Calculated properties

BiTeCl (space group P63mc), sheet, 3 layers / LDA / calculated lowest direct bandgap: 0.272 eV [expt.: BiTeCl (P63mc): band gap 0.77 eV (an absorption edge that doping may raise slightly, at 5 K, by infrared transmission, on thin flakes)]
Cu$_2$PdTi$_2$ (space group P4/nmm, no. 129) / PBEsol / single-crystal elastic constant C33: 260.7 GPa / single-crystal elastic constant C44: 88.65 GPa / polycrystalline Poisson's ratio ν (Hill average): 0.327
RhMn$_4$Ta (space group F-43m, no. 216), Cr$_\text{Mn}$ defect, 1 in 16 / HISS (remark: doubtful: the average over energy may be far from the value at the Fermi level itself, and can even change the other way) / near-Fermi-level density of states (DOS, window half-width ≈ 0.4 eV): 0.418 states/eV per atom
Ga$_6$Sr (space group P4/mmm, no. 123), B$_\text{i}^{×}$ defect, 28-atom cell, Ga-rich / rMS-RPBEl (remark: doubtful: it includes the strain energy of another functional's geometry) / formation energy E$_f$: 2.97 eV
Ti$_2$MgC(11-20) slab (space group R-3m, no. 166), 4.6 Å film / AM05 / near-Fermi-level density of states (DOS, window half-width ≈ 0.2 eV): 1.117 states/eV per atom
SnFr$_2$I$_4$, film, in (100) orientation,, about 12 Å thick (on the ordered crystal's own axes), with Br for the outermost I / HSE06 / calculated lowest direct bandgap: 2.154 eV
In$_2$AuPd (space group P-3m1, no. 164) / PBEsol (remark: without LO-TO splitting) / maximum zone-center phonon frequency (no LO-TO splitting): 197 cm⁻¹
Cd$_9$Al$_3$Mn$_2$ (space group C2, no. 5) / r2SCAN / mean separation ⟨d⟩ between aluminum and its 11 closest neighbors: 3.025 angstrom / mean separation ⟨d⟩ between cadmium and its 11 closest neighbors: 3.061 angstrom
Ag7Au2 (space group C2/m) / PBEsol / formation energy from the elements: -0.02 eV per atom
MoW$_3$SeTe$_7$ (space group P3m1, no. 156), V$_\text{W}^{×}$ defect (site 2 of 3), 36-atom cell / r²SCAN+rVV10 / mean radial shift ⟨Δr⟩ of the defect's first neighbours (negative if inward): -0.068 angstrom / maximum host-atom displacement: 0.076 angstrom
InGeGaTe$_3$ (space group P3m1, no. 156) / r2SCAN / near-Fermi-level density of states (DOS, window half-width ≈ 0.4 eV): 0.366 states/eV per atom
TiVCrMn (space group F-43m) / r²SCAN+rVV10 (remark: doubtful: it includes the strain energy of another functional's geometry) / formation energy from the elements: 0.03 eV per atom
Zn$_2$CuPd (space group Fm-3m, no. 225), Pd$_\text{Zn}^{×}$ defect, 32-atom cell / MS1 / near-Fermi-level density of states (DOS, window half-width ≈ 0.4 eV): 0.332 states/eV per atom
TiS2, Bi substituting for Ti in a sheet, 1 in 12 / r2SCAN / work function: 6.48 eV
Mo$_5$V$_4$ (space group I4/mmm, no. 139) / HSE06 / calculated E$_{gap}$: 0.00 eV
NbPbO$_3$ (space group Pm-3m, no. 221), In$_\text{Pb}$ defect, 14.3% In / r2SCAN / lattice parameter along the a axis: 4.055 angstrom / mean distance between the dopant and its 12 nearest neighbours: 2.928 angstrom / relative variation of the volume per atom: -0.224 %
ErCo2Ge2 (space group I4/mmm) / HSE12s / near-Fermi-level density of states (DOS, window half-width ≈ 0.2 eV): 0.217 states/eV per atom / spin polarisation near the Fermi level: 0.00 % / largest atomic spin magnetic moment: 3.037 μB
Zr$_2$Hf$_4$CN$_5$ (space group C2/m, no. 12), P$_\text{N}$ defect (site 2 of 3), 1 in 15 / LDA / near-Fermi-level density of states (DOS, window half-width ≈ 0.4 eV): 0.290 states/eV per atom
AgPt$_9$Mg$_2$ (space group P4/mmm, no. 123), Li$_\text{Mg}$ defect, 1 in 4 / vdW-DF-C09 / near-Fermi-level density of states (DOS, window half-width ≈ 0.4 eV): 0.778 states/eV per atom
ZnCdMg$_2$Te$_4$ (space group Pmm2, no. 25), V$_\text{Te}^{×}$ defect (next to 2 Cd and 2 Mg), 32-atom cell / HSE06 / mean radial shift ⟨Δr⟩ of the defect's first neighbours (negative if inward): -0.207 angstrom / maximum host-atom displacement: 0.850 angstrom
Ba5In2Sn (space group Fmmm), Ga substituting for Sn, 1 in 4 / optPBE-vdW / substitution energy E$_{sub}$: 1.13 eV
TiZr$_2$HfO$_8$ (space group C2/m, no. 12), N$_\text{O}$ defect (next to 1 Hf and 2 Zr), 1 in 24 / PBEsol (remark: doubtful: the cell isn't fully relaxed) / substitution energy E$_{sub}$: 5.56 eV
CoAuS$_2$ (space group P2/c, no. 13) / PBEsol+U (remark: doubtful: the gap is so narrow that the bands may be crossed or inverted) / calculated lowest direct bandgap: 0.134 eV
Ba6Sn3Al2In (space group Cm) / vdW-DF / near-Fermi-level density of states (DOS, window half-width ≈ 0.4 eV): 0.536 states/eV per atom